Computed values

Q: What does r2SCAN0 give for PbCuAsS3 [Pmn21]?
A: The static dielectric constant is 16.
As measured, it has a static permittivity of 40 (seligmannite, 295 K, at 2 GHz).

Q: What does MS2 give for Pd2HfIn [Fm-3m]?
A: The average volume per atom is 17 Å^3/atom.

Q: What does r2SCAN give for melilite-type Ca2MgSi2O7 (using the r2SCAN-rVV10 relaxed structure)?
A: The ε_inf is 2.76.

Q: What does BLYP give for BiCu3O2(SeO3)2Cl [#59] (remark: of the electrons alone, at long wavelengths)?
A: The refractive index (RI) is 2.55 and the birefringence magnitude is 0.568.

Task: estimate the r2SCAN result for SbTeI [C2/m].
Answer: ΔH_f -0.3 eV/atom
Measurements on SbTeI (C2/m) find a formation enthalpy of -55.9 kJ/mol (at 298 K, by electromotive force measurements).

Task: estimate the r2SCAN+D4 result for Ta5Ge3 [#140].
Answer: ΔH_f -0.4 eV/atom

Task: estimate the LDA result for Tl3VS4 [#217].
Answer: ΔH_f -0.6 eV/atom

Q: What does B3LYP give for ordered GaSn0.5Ge0.5S3 [#43] (using the r2SCAN-rVV10 relaxed structure)?
A: The theoretical minimum direct band gap is 2.53 eV.

Task: estimate the PBEsol result for Be3Mn4Si3O12S [P-43n].
Answer: G_iso 42.4 GPa, tensile modulus (isotropic) 113 GPa, polycrystalline Poisson's ratio ν 0.339, C11 161 GPa, C12 96.3 GPa and C13 96.3 GPa

Q: What does r2SCANh give for NaB15 [#74]?
A: The a-axis length is 5.831 Å, the unit cell dimension b is 10.249 Å and the length of lattice vector c is 8.413 Å.
As measured, it has a = 5.847, b = 10.298, c = 8.415 Å (diffraction, on the paper's own axes).

Task: estimate the optB86b-vdW result for RbCuZrS3 [#63].
Answer: average volume per atom 22 Å^3/atom

Q: What does HSE06 give for L12 ZrRh3 [#221]?
A: The Debye temperature T_D is 467 K.
In the lab, it shows a Debye temperature of 436 K (calorimetric).

Q: What does RPBE give for hcp Tc [#194]?
A: The longitudinal velocity of sound is 6.41 km s⁻¹, the transverse sound velocity v_t is 3.39 km s⁻¹ and the Debye temperature T_D is 461 K.
In the lab, Tc (P63/mmc) shows a longitudinal speed of sound of 6220 m/s (hcp, polycrystal, 298 K), a transverse speed of sound of 3270 m/s, or 3.27 km/s (hcp, polycrystal, 298 K) and a Debye temperature of 454 K (compiled low-temperature limit).

Q: What does optB88-vdW give for jadarite (NaLiHSiB3O8)?
A: The theoretical minimum direct band gap is 5.37 eV.

Task: estimate the HSEsol result for InCl3 [#12].
Answer: theoretical bandgap energy 5.2 eV

Q: What does optB86b-vdW give for diamond-cubic Ge [Fd-3m] (remark: the same as without the splitting, since it has no polar mode)?
A: The frequency of the highest optical mode at Γ with LO–TO splitting is 280 cm⁻¹.
Experiment gives it a zone-centre LO phonon of 300 cm⁻¹ (298 K, Raman).

Task: estimate the rVV10 result for hexagonal MnAs.
Answer: total magnetic moment per atom 1.4 μ_B/atom
Measurements on it find a saturation moment per atom of 1.7 μB (NiAs type).

Q: What does vdW-DF3-opt2 give for CaFeSi2O6 [C2/c]?
A: The bulk modulus B_0 is 123 GPa.
In the lab, CaFeSi2O6 (C2/c) shows a bulk modulus of 117 GPa (monoclinic clinopyroxene, single crystal, 300 K, single-crystal XRD in diamond anvil cell).

Q: What does r2SCAN+D4 give for KSi2P3 [#15]?
A: The ΔH_f is -0.4 eV/atom.

Task: estimate the PBE+D3 result for AlN (remark: without LO-TO splitting).
Answer: highest-frequency Γ mode without LO–TO splitting 722 cm⁻¹
Experimentally, AlN (F-43m) has a highest zone-centre phonon of 646 cm⁻¹ (film, infrared spectroscopic ellipsometry).

Q: What does revPBE+D3 give for Ir3Ge7-type Mo3Sb7?
A: The longitudinal velocity of sound is 4.83 km s⁻¹, the transverse sound velocity v_t is 2.61 km s⁻¹ and the Debye temperature T_D is 313 K.
Experiment gives it a Debye temperature of 283 K (polycrystal, calorimetric, relaxation calorimetry).

Q: What does PBEsol give for alpha-ThC2 [C2/c]?
A: The average volume per atom is 15 Å^3/atom.
As measured, ThC2 (C2/c) has a volume of 14.69 Å³/atom (diffraction).

Q: What does revTPSS give for β-YF3?
A: The ΔH_f is -4.1 eV/atom.
Measurements on it find a formation enthalpy of -1718 kJ/mol (orthorhombic).

Q: What does optB86b-vdW give for CaSnO3 [#62]?
A: The average volume per atom is 12 Å^3/atom.
Experimentally, CaSnO3 (Pnma) has a volume of 12.42 Å³/atom (diffraction).